Simulation summary

Q: What does r2SCAN give for SrFeN2 (space group Cmce) (+1.5% biaxial strain parallel to (100))?
A: The lattice constant a is 5.463 Å, the lattice constant b is 11.14 Å, the lattice constant c is 7.466 Å, the density is 5.015 g/cm³, the mean distance to the nearest neighbour is 1.962 Å and the shortest distance from Fe to its first shell of neighbours is 1.739 Å.

Task: estimate the r2SCAN result for Pb4SbAsBr2 (space group I-4m2).
Answer: density 7.482 g/cm³, mean distance to the nearest neighbour 2.993 Å, lattice constant a 6.333 Å, lattice constant c 13.12 Å and mean distance from the Pb site to its 6 nearest neighbours 3.218 Å

Q: What does r2SCAN give for Ti10ON (space group P-1) (+2% [001] uniaxial strain)?
A: The longest distance from Ti to its first shell of neighbours is 2.113 Å and the mean transverse strain is -0.594 %.

Task: estimate the HSE06+D3(BJ) result for HfSeTe (space group Immm) (under an applied pressure of 4.5 GPa).
Answer: volume 30 Å³/atom

Q: What does PET-OMAD-S (machine-learned potential) give for Ta5Zr2 (space group I4/mmm) (remark: without LO-TO splitting)?
A: The highest zone-center phonon frequency is 163 cm-1.

Q: What does r2SCAN give for Al2PAs (space group R3m)?
A: The volume is 22 Å³/atom.

Task: estimate the EAM (force field) result for TaCo (space group Pm-3m) ((001)-plane biaxial strain: -3%, cell clamped out of plane) (remark: not the ground state).
Answer: energy relative to the unstrained cell 25.95 meV/atom and mean in-plane stress, positive in tension -10.30 GPa

Task: estimate the PET-OMAD-S (machine-learned potential) result for In3AlGaP2As3 (space group Pm) (-0.8% uniaxial strain along [001]).
Answer: energy relative to the unstrained cell 0.494 meV/atom and uniaxial stress, positive in tension -0.798 GPa

Task: estimate the HSE06 result for Ta2TiO6 (space group C2/m) (C2/m site ordering, fraction of unlike pairs = 67%).
Answer: largest spin moment on one atom 1.031 μB

Task: estimate the PBEsol result for CoNi5 (space group P-62m).
Answer: density 9.370 g/cm³, mean distance to the nearest neighbour 2.447 Å, lattice constant a 4.244 Å, lattice constant c 4.004 Å and mean distance from the Co site to its 12 nearest neighbours 2.450 Å

Task: estimate the MACE-MPA-0 (machine-learned potential) result for Mg2CdZn4O7 (space group R3m) (remark: without LO-TO splitting).
Answer: highest zone-center phonon frequency 560 cm-1

Measurements on unstrained InGaP2 (alloy, F-43m) find a band gap of 1.9 eV (295 K).
Q: What does GLLB-SC give for InGaP2 (space group P3m1) (-3% biaxial strain parallel to (0001))?
A: The calculated smallest direct gap is 1.472 eV.

Task: estimate the HSE06 result for Hg3Zn3S4Se2 (space group P3m1) (under uniaxial strain of +1.5% in the [11-20] direction, other dimensions fixed).
Answer: calculated smallest direct gap 0.677 eV, energy relative to the unstrained cell 1.306 meV/atom and uniaxial stress, positive in tension 1.299 GPa

Task: estimate the r²SCAN+D3(BJ) result for SnH2F2 (space group C2/c).
Answer: density 4.247 g/cm³, mean distance to the nearest neighbour 1.839 Å, lattice constant c 6.900 Å and β of the conventional cell 103.6 °

Q: What does B3LYP give for C2H7N3O2 (space group P-1) (+2.4% biaxial strain parallel to (010))?
A: The calculated smallest direct gap is 5.614 eV.

Q: What does r²SCAN+SOC give for BaHfP2 (space group R-3m)?
A: The volume is 25 Å³/atom.